[vdW-DF3-opt1] WCu2Ag (P4/mmm): computed E_gap = 0.00 eV
[TM] Ti2IrAl3 (R-3m): average DOS within approximately ±0.2 eV of the Fermi level = 0.715 states/eV per atom
[r²SCAN+D3(BJ)] 4Hb-TaS2 (P63/mmc), +0.5% biaxial strain in the (0001) plane (remark: without LO-TO splitting): ω_max(Γ) = 399 cm⁻¹ [lab value: unstrained TaS2 (2H, P63/mmc): highest zone-centre phonon = 404 cm⁻¹ (single crystal, 300 K, Raman spectroscopy)]
[r2SCAN] zinc blende magnesium monosulfide: transverse acoustic velocity vT in polycrystalline form = 3.228 km s⁻¹, elastic Debye temperature θD = 381.8 K
[PBEsol] TaAsO5 (P4/nmm), ε = -3.6% along [110], all other strain components zero: wavenumber of the lowest-lying optical phonon at the Brillouin zone centre (negative if imaginary) = -115.3 cm⁻¹, ε∞ (isotropic average) = 4.379, polarization-averaged long-wavelength refractive index = 2.093
[PBEsol+D3(BJ)] Ba2Ca4SeS5 (C2/m): directional harmonic mean hole mass ⟨1/mh*⟩⁻¹ = 0.471 m₀
[r2SCAN] Mg2Cd5S7 (R3m): cell volume per atom = 24.6 Å^3/atom
[WC] Nb2Si (P-62m) (remark: doubtful: it includes the strain energy of another functional's geometry): ΔHf = -0.54 eV atom⁻¹
[HSE06] burnt lime: computed E_gap = 5.26 eV [lab value: band gap = 7.0 eV]
[HSE06] ordered YPd2Al0.5Ga1.5 (Amm2): wavenumber of the lowest-lying optical phonon at the Brillouin zone centre (negative if imaginary) = 53.25 cm⁻¹
[HISS] In2Al2NP3 (Pmm2), uniaxial strain ∥ [010]: +3%: cell volume per atom = 19.8 Å^3/atom
[PBE0] Al2SiTe (I-42d), sheared by +0.75% between the [001] and [100] axes (remark: without LO-TO splitting): ω_max(Γ) = 477 cm⁻¹
[HSE06] PtIr2 (P-3m1): cell volume per atom = 14.4 Å^3/atom
[mBEEF] Nb2MoRu (Fm-3m): ΔHf = -0.30 eV atom⁻¹
[SevenNet-l3i5 (machine-learned potential)] MgZn4S4Te (P1): B0 = 60 GPa
[MACE-MPA-0 (machine-learned potential)] LuSbSe (I4/mmm) (remark: without LO-TO splitting): ω_max(Γ) = 157 cm⁻¹